Simulation summary

Formula, Symmetry, System, Functional, Remark, Result, measured
NaIO2Cl2, Cmcm, -, PBEsol, -, mean electron effective mass 0.95 electron masses, -
SnGe6SeTe6, Cm, +4.5% uniaxial strain along [100], PET-OMat-S (machine-learned potential), -, volume 29 Å³ per atom, -
B20 NiSi, -, -, r²SCAN, -, volume 11 Å³ per atom, NiSi (Pnma): volume = 12.15 Å³/atom (diffraction)
Sr2SeSO2, Cc, "+3% biaxial strain in the (001) plane, other dimensions held", PBE+D4, doubtful, hole mass (harmonic mean over directions) 1.667 m_e, -
Pb3La, Pm-3m, -, PBEsol, -, volume 29 Å³ per atom, volume = 30.16 Å³/atom (diffraction)
ReMoSe4, -, sheet, PBE, -, mean distance to the nearest neighbour 2.525 Å; height between the outermost atoms 3.576 Å; lattice constant a 3.251 Å; lattice constant b 5.791 Å; mean distance from the Se site to its 3 nearest neighbours 2.549 Å, -
PtCo3Fe4, Cmmm, +1% uniaxial strain along [010], PBEsol, -, "density of states within about 0.2 eV of the Fermi level 0.890 states/eV per atom; spin polarisation near the Fermi level -60.20 %; largest spin moment on one atom 2.727 μB; energy relative to the unstrained cell 0.524 meV/atom; uniaxial stress, positive in tension 1.283 GPa", -
LiSbS2, P4/mmm, -, r²SCAN, -, density 4.032 g/cm³; mean distance to the nearest neighbour 2.637 Å; lattice constant a 3.880 Å; lattice constant c 5.274 Å; shortest distance from Li to another atom 2.637 Å, -